We ran AM05 on kesterite SnZnCu2S4 and found that its calculated band-gap energy is 0.18 eV.
Measurements on Co3YB2 (P6/mmm) find a = 5.02, c = 3.027 Å (polycrystal, X-ray diffraction). We ran r2SCAN+D4 on hexagonal Co3YB2 [P6/mmm, hexagonal] and found that its lattice constant a is 5.017 Å and its c is 2.933 Å.
When CsBr (Pm-3m) is measured, the Debye temperature is 125 K. When B2 CsBr is calculated with r2SCANh, the Debye characteristic temperature is 141 K.
Experiment gives Tl6SI4 (P4/mnc) a volume of 36.69 Å³/atom (293 K, diffraction). When tetragonal Tl6SI4 [P4/mnc, tetragonal] is calculated with DFT (LDA), the V/N is 33.2 Å³ per atom.
When rock-salt NbC [Fm-3m] is calculated with DFT-PBEsol, the net spin moment is 0.00 Bohr magnetons per atom.
When L21 InTiPd2 is calculated with r2SCAN+rVV10, the net spin moment is 0.00 Bohr magnetons per atom.
When BiPS4 [Ibca] is calculated with revPBE, the calculated lowest direct bandgap is 1.78 eV.
Measurements on HfO2 (P21/c) find a = 5.116, b = 5.172, c = 5.295 Å (on the paper's own axes). We ran PBE0 on monoclinic HfO2 [P21/c] and found that its lattice constant a is 5.127 Å, its lattice parameter b is 5.175 Å, its c is 5.301 Å and its angle between the a and c axes is 99.55 °.
When cubic Mn5Si3O12 [Ia-3d, cubic] is calculated with r2SCANh, the calculated lowest direct bandgap is 2.09 eV.
Experiment gives In2Eu3P4 (Pnnm) a = 6.699, b = 16.097, c = 4.271 Å (90 K, diffraction, on the paper's own axes). We ran r2SCAN0 on orthorhombic In2Eu3P4 [Pnnm, orthorhombic] and found that its lattice constant a is 6.845 Å, its lattice parameter b is 16.107 Å and its c is 4.266 Å.
Experiment gives Rh2S3 (Pbcn) a = 8.462, b = 5.985, c = 6.138 Å (diffraction, on the paper's own axes). When Rh2S3 [Pbcn] is calculated with AM05, the lattice constant a is 8.408 Å, the lattice parameter b is 5.955 Å and the c is 6.090 Å.
Measurements on PbO (P4/nmm) find a formation enthalpy of -52.4 kcal/mol, or -1.136 eV/atom (red, II). When tetragonal PbO [P4/nmm, tetragonal] is calculated with HSEsol, the ΔEf is -1.08 eV/atom.
When rock-salt LaTe is calculated with vdW-DF3-opt2, the stiffness matrix element C33 is 157 GPa, the stiffness matrix element C44 is 7.8 GPa and the stiffness matrix element C66 is 7.8 GPa.
In the lab, EuIr2Si2 (I4/mmm) shows a volume of 16.78 Å³/atom (diffraction). When EuIr2Si2 [I4/mmm] is calculated with r2SCAN0, the V/N is 17.2 Å³ per atom.
Experiment gives ZnF2 (P42/mnm) a refractive index of 1.497 (rutile, single crystal). We ran DFT (LDA) on rutile ZnF2 [P42/mnm, tetragonal] (remark: of the electrons alone, at long wavelengths) and found that its refractive index is 1.62 and its birefringence Δn is 0.0346.
Measurements on CsGeI3 (R3m) find a band gap of 1.63 eV. When CsGeI3 [R3m] (on the r2SCAN+rVV10 structure) is calculated with G0W0 from r2SCAN, plus r2SCAN's shift by spin-orbit coupling, the calculated lowest direct bandgap is 1.33 eV.